DFT results

In2GaSb3 (P3m1) | MACE-MPA-0 (machine-learned potential) (remark: without LO-TO splitting) | highest Γ-point phonon frequency: 191 1/cm
ScCu2GaO4 (P-3m1), +0.8% uniaxial strain along [0001] | PBEsol (remark: without LO-TO splitting) | highest Γ-point phonon frequency: 730 1/cm
Ge1 In1 Sb1 Se4 (#119) | SevenNet-0 (machine-learned potential) (remark: without LO-TO splitting) | highest Γ-point phonon frequency: 135 1/cm
Al2 P1 Sb1 (#115), ε_[100] = -1.2%, uniaxial | PBE+D3 (remark: without LO-TO splitting) | highest Γ-point phonon frequency: 388 1/cm
S5 Se1 Sn6 (#10) | SevenNet-0 (machine-learned potential) (remark: without LO-TO splitting) | highest Γ-point phonon frequency: 231 1/cm
Mg1 Zn1 (#227) | PBEsol (remark: without LO-TO splitting) | highest Γ-point phonon frequency: 278 1/cm
Cd1 Hg1 Se2 (#115), +1% (001) biaxial strain | PBEsol (remark: without LO-TO splitting) | highest Γ-point phonon frequency: 181 1/cm
zincblende SiGe, under +3.38% shear between [110] and [001] | GFN1-xTB (tight binding) (remark: without LO-TO splitting) | highest Γ-point phonon frequency: 341 1/cm; vs expt.: Si0.5Ge0.5 (diamond-type random alloy, Fd-3m): highest zone-centre phonon = 490 cm⁻¹ (film, 300 K, Raman scattering)